First-principles data

Within TM, hexagonal PdIn [P6<sub>3</sub>/mmc, No. 194] is found to have an atomic volume of 20 Å³ per atom. Within MS-B86bl, NbTa4 [I4/mmm] is found to have an atomic volume of 18 Å³ per atom. Within LDA, Heusler TiCu<sub>2</sub>Al (ε<sub>biax</sub> = -0.8% in the (001) plane) is found to have an atomic volume of 13 Å³ per atom. Experimentally, unstrained TiCu2Al (Fm-3m) has a volume of 13.66 Å³/atom (diffraction). Within r²SCAN+SOC, tetragonal CsIF [I4/mmm, No. 139] is found to have an atomic volume of 34 Å³ per atom. Within r2SCAN, rhombohedral CaZrO<sub>3</sub> [R-3c, No. 167] is found to have an atomic volume of 13 Å³ per atom. In experiments on CaZrO3 (Pm-3m), the volume is 12.99 Å³/atom (diffraction). Within r2SCAN, rhombohedral Sn<sub>4</sub>Ge<sub>3</sub>Pb<sub>2</sub>Si [R3m, No. 160] is found to have an atomic volume of 31 Å³ per atom. monoclinic Mg<sub>4</sub>Se<sub>3</sub>Te [Cm, No. 8] (+1% uniaxial deformation along [010]) was studied in r2SCAN, where its atomic volume equals 28 Å³ per atom. Within revTPSS, tetragonal In<sub>3</sub>BP<sub>4</sub> [P-4m2, No. 115] is found to have an atomic volume of 22 Å³ per atom. Within rev-vdW-DF2, hexagonal SrHgSi [P6<sub>3</sub>/mmc, No. 194] is found to have an atomic volume of 26 Å³ per atom. rhombohedral RbSbTe<sub>2</sub> [R-3m, No. 166] was studied in PBEsol, where its atomic volume equals 36 Å³ per atom. Within r2SCAN, Ta5V [P-3m1] is found to have an atomic volume of 17 Å³ per atom. Within PET-OMAD-S (machine-learned potential), TiMo [Cmmm] is found to have an atomic volume of 15 Å³ per atom. Within HISS, orthorhombic Y<sub>2</sub>Cu<sub>2</sub>Sn [Cmmm, No. 65] is found to have an atomic volume of 21 Å³ per atom. Within GFN1-xTB (tight binding), zinc-blende SiC (ε<sub>biax</sub> = +4.5% in the (111) plane) is found to have an atomic volume of 12 Å³ per atom. As measured, unstrained SiC (F-43m) has a volume of 10.35 Å³/atom (diffraction). tetragonal Rb<sub>2</sub>TaSCl<sub>5</sub> [I4mm, No. 107] was studied in HSE06, where its atomic volume equals 30 Å³ per atom. trigonal Ti<sub>2</sub>VC<sub>2</sub>Si [P3m1, No. 156] was studied in HSE03, where its atomic volume equals 11 Å³ per atom.